DFT results

According to DFT (r2SCAN), MnTiVO4 (manganese titanium vanadium oxide) [Cm] (remark: not the ground state; doubtful: it includes the strain energy of another functional's geometry) has a formation enthalpy of -2.57 eV per atom. At the DFT (LDA) level, beta-RbCuC2 shows an atomic volume of 23.0 Å³ per atom. In experiments on it, the volume is 24.47 Å³/atom (diffraction). At the DFT (r2SCAN) level, intermetallic Y3ScPt4Ag4 [Cm] (+1.2% strain applied along the [100] axis) shows an atomic volume of 19.9 Å³ per atom. At the rev-vdW-DF2 level, Ge3Bi2Se6 [R3m] (under an applied pressure of 1.5 GPa) shows a calculated band-gap energy of 0.00 eV. At the HISS level, C9H6AuClN3PS3 [P-1] (under an applied pressure of 2 GPa) shows a calculated band-gap energy of 4.20 eV. At the PET-OMAD-S (machine-learned potential) level, intermetallic MgAg5Zn2 [I4/mmm] (remark: without LO-TO splitting) shows a highest-frequency Γ mode without LO–TO splitting of 261 cm^-1. According to hybrid DFT (HSE06), In3PAs2 [Pm] (Pm configuration, 44% heteroatomic pairs) has a calculated band-gap energy of 0.65 eV. Experiment gives In3PAs2 (alloy, F-43m) a band gap of 0.7 eV (0 K, transmission edge and photoluminescence). At the PET-OMat-S (machine-learned potential) level, NaAlSi [P4/nmm] (-1% biaxial strain in the (001) plane) shows a ΔE vs. the undeformed cell of 1.243 meV/atom and an average of the two in-plane principal stresses (tension taken as positive) of -0.967 GPa. At the SevenNet-0 (machine-learned potential) level, Ca2RhAlO6 (calcium rhodium aluminum oxide) [C2/m] shows a K0 of 160 GPa. According to DFT (PBEsol), Ga6Al2N5Sb3 [R3m] has a formation enthalpy of -0.26 eV per atom. At the MACE-MPA-0 (machine-learned potential) level, Cr2GaN (chromium gallium nitride) [R-3m] shows a K0 of 131 GPa. According to DFT (r2SCAN), MgCdZnHgTe4 [Pmm2] (+1% strain applied along the [010] axis) has a distance from tellurium to the furthest atom in its first coordination sphere of 2.837 angstrom and an average strain perpendicular to the loading direction of -0.336 %.